According to rVV10, brownmillerite Co2O5Sr2 (Ima2) has an energy of formation of -2.02 eV/atom. At the BLYP level, α-O3SiSr (C2/c) shows a volume of 15.8 Å³/atom. Experimentally, it has a volume of 14.92 Å³/atom (293 K, diffraction). At the DD-r2SCANH with spin-orbit coupling level, SnGeS3 (P21/c) (on the r2SCAN+rVV10 structure) shows a calculated band gap of 2.40 eV. In the lab, SnGeS3 (P21/c) shows a band gap of 2.23 eV. According to revPBE, orthorhombic Se2Si (remark: it relaxed far from the starting structure) has a calculated band gap of 2.51 eV. In the lab, Se2Si (phase not stated) shows a band gap of 2.4 eV. At the LAK level, cubic O7Sn2Ta2 (Fd-3m) shows a lattice constant a of 10.729 Å. Measurements on it find a = 10.57 Å (sukulaite). At the PBE0 level, monoclinic AuSe (C2/m) shows a calculated least direct gap of 2.59 eV. According to BEEF-vdW, trigonal Ba3Bi2O9Te (P-3c1) has a volume of 17.2 Å³/atom. In experiments on it, the volume is 16.41 Å³/atom (diffraction). According to r2SCAN meta-GGA, K2Sn2S5 (C2/c) has a lattice constant a of 11.130 Å, a lattice constant b of 7.835 Å, a lattice constant c of 11.678 Å and a cell angle β of 108.29 degrees. According to PBE+D3, orthorhombic LaO3Rh (Pnma) has a volume of 12.5 Å³/atom. As measured, it has a volume of 12.43 Å³/atom (294 K, diffraction). According to PBE0, scheelite O4SrW has an energy of formation of -2.70 eV/atom. In experiments on it, the formation enthalpy is -393 kcal/mol (298 K). According to revPBE+D3, haydeeite (Cl2Cu3H6MgO6) has a longitudinal speed of sound of 4.95 km/s, a transverse speed of sound of 2.84 km/s and a Debye temperature of 422 K. At the vdW-DF3-opt2 level, cubic BLi2Pd3 (P4_332) shows a volume of 12.9 Å³/atom. Measurements on BLi2Pd3 (P4332) find a volume of 12.83 Å³/atom (diffraction). According to vdW-DF-cx, PdCrO2 (R-3m) has a lattice constant a of 2.869 Å and a lattice constant c of 18.302 Å. Experiment gives it a = 2.923, c = 18.093 Å (delafossite, 300 K, hexagonal setting, synchrotron X-ray powder diffraction). At the DFT (PBEsol) level, ZnSeO3 (Pbca) shows an energy of formation of -1.13 eV/atom. Measurements on ZnSeO3 (phase not stated) find a formation enthalpy of -155.9 kcal/mol (298 K). At the RPBE level, pyrite-type NiSe2 shows a lattice constant a of 6.026 Å. In experiments on NiSe2 (Pa-3), a = 5.96 Å (pyrite). According to r2SCAN, corrected for spin-orbit coupling, monoclinic O8Te3Zn2 (C2/c) has a calculated least direct gap of 3.86 eV.